crystal, space group, system, theory, remark, result, measured
Li2Na2SSe, R3m, -, HSE06@PBE, -, calculated VBM–CBM gap 3.60 eV, -
c-HfO2, -, -, PBEsol0, -, calculated direct band gap 6.128 eV, "HfO2 (monoclinic, P21/c): smallest direct gap = 5.61 eV (powder, 300 K, diffuse reflectance)"
AlGaNAs, Cm, "ordering with Cm symmetry, 50% of pairs unlike", TPSS, doubtful: it includes the strain energy of another functional's geometry, relative energy vs. Pm ordering -0.728 meV per atom, -
Ta2NbWO8, P2/m, -, DFT (r2SCAN), doubtful: it includes the strain energy of another functional's geometry, formation energy from the elements -2.60 eV per atom, -
SnZnMgO4, Imma, (001) in-plane biaxial strain of +1%, DFT-PBEsol, -, longest center-to-vertex distance in the Zn coordination polyhedron 2.160 Å; strain component in the direction normal to (001) -1.293 %, -
CuZr, Pm-3m, "+1.6% uniaxial strain along [110], other dimensions held", DFT (r2SCAN), doubtful, magnetization M 0.00 μB/atom, -
Al6NbTa, P4/mmm, -, RPBE, -, density of electronic states g(E) within roughly 0.2 eV on either side of the Fermi level 0.538 states/eV per atom, -
Nb2Zr2HfN5, I4mm, at a pressure of 10 GPa, DFT-PBEsol, -, average volume per atom 10.8 Å³ per atom, -
FeTi2ScO6, R3, -, DFT-PBE, -, magnetization M 0.30 μB/atom, -
GeSnO2, P4mm, -, r2SCAN+rVV10, doubtful: it includes the strain energy of another functional's geometry, formation energy from the elements -1.29 eV per atom, -
GaInY2O6, P-6m2, -, MACE-MPA-0+D3(BJ) (machine-learned potential), -, K0 161 GPa, -
Al2BiLaO6, R32, lattice fixed to that of LaBiFe2O6, DFT-PBEsol, -, average nearest-neighbour interatomic distance 2.040 Å; avg. NN distance at the Al site (6 neighbors) 1.943 Å, -
AlCuRuW, Pmmm, at a pressure of 2.5 GPa, DFT-PBE, -, average volume per atom 14.1 Å³ per atom, -
Cu, -, -, PBE+D3(BJ), doubtful: it includes the strain energy of another functional's geometry, energy relative to the P63/mmc phase -3.77 meV per atom, -
CuSn2O3, Cmm2, -, SevenNet-0 (machine-learned potential), -, K0 28 GPa, -
AlInO3, R32, "(11-20) in-plane biaxial strain of -2.25%, no out-of-plane cell relaxation", DFT-PBE, doubtful, reciprocal of the direction-averaged inverse hole effective mass 1.264 m₀, -